First-principles data

crystal & space group & functional & remark & result & expt. \\
\hline
hcp Gd & - & AM05 & - & shear modulus (isotropic average) 24.0 GPa; isotropic modulus of elasticity E 58.7 GPa; ν_iso 0.226; C11 71.7 GPa; C12 23.3 GPa; C13 14.4 GPa & shear modulus 21.8 GPa (α, hcp, 300 K), Young's modulus 56.2 GPa (hcp, 293 K), Poisson's ratio 0.259 (α (hcp)), C11 66.7 GPa (hcp, single crystal, 298 K), C12 25 GPa (α, hcp, single crystal, 298 K, adiabatic), C13 20.73 GPa (single crystal, 300 K) \\
cubic Pd2MnSn intermetallic & #225 & HSEsol & - & atomic volume 16.0 Å3/atom & volume 16.25 Å³/atom (diffraction) \\
triclinic Na2Be4B4O11 & #1 & vdW-DF3-opt2 & - & enthalpy of formation -2.66 eV atom⁻¹ & - \\
CsCl-type AlRu & - & r²SCAN+D3 & - & enthalpy of formation -0.73 eV atom⁻¹ & formation enthalpy -124 kJ/mol (give or take 0.017, by direct synthesis calorimetry) \\
SnGeS3 & P21/c & HSE06, corrected for spin-orbit coupling & - & calculated VBM–CBM gap 2.53 eV & band gap 2.23 eV \\
orthorhombic SnS & #62 & r²SCAN+rVV10 & - & enthalpy of formation -0.52 eV atom⁻¹ & formation enthalpy -100 kJ/mol (298 K) \\
monoclinic lead bismuth selenide (Pb7Bi4Se13) & #12 & rev-vdW-DF2 & - & enthalpy of formation -0.48 eV atom⁻¹ & - \\
cubic cerium sulfide (CeS) & #225 & vdW-DF2 & - & atomic volume 26.6 Å3/atom & volume 24.11 Å³/atom (diffraction) \\
CsCl-type TlCl & - & r²SCAN-L & - & calculated VBM–CBM gap 2.44 eV & band gap 3.2 eV (single crystal, luminescence excitation spectra) \\
Li2GeO3 & Cmc21 & SCAN & - & lattice constant a 9.579 angstrom; lattice parameter b 5.446 angstrom; c 4.850 angstrom & a = 9.634, b = 5.481, c = 4.843 Å (diffraction, on the paper's own axes) \\
pyrite-type RhSe2 & #205 & r²SCANh & - & m_spin(Rh) 0.68 μ_B & - \\
orthorhombic CdLi2GeS4 & #31 & DFT-HSE06 & - & enthalpy of formation -0.97 eV atom⁻¹ & - \\
A15 V3Si & - & vdW-DF-cx & - & shear modulus (isotropic average) 48.1 GPa; isotropic modulus of elasticity E 134 GPa; ν_iso 0.393; C11 246 GPa; C12 191 GPa; C13 191 GPa & Young's modulus 213 GPa (ultrasonic), Poisson's ratio 0.298, C11 233.6 GPa (A15, single crystal, 77 K), C12 151 GPa (A15, single crystal, 77 K) \\
CuFeS2 & I-42d & r²SCANh & without LO-TO splitting & highest Γ-point phonon frequency 362 cm-1 & - \\
fluorite-type SrCl2 & #225 & r²SCAN+rVV10 & - & ω_max(Γ) with LO-TO splitting 233 cm-1; ωLO(q → 0) 233 cm-1 & zone-centre LO phonon 228 cm⁻¹ (fluorite, single crystal, infrared) \\
cubic BaF2 & #225 & AM05 & without LO-TO splitting & highest Γ-point phonon frequency 233 cm-1 & highest zone-centre phonon 240.9 cm⁻¹ (fluorite, single crystal, 300 K, Raman spectroscopy) \\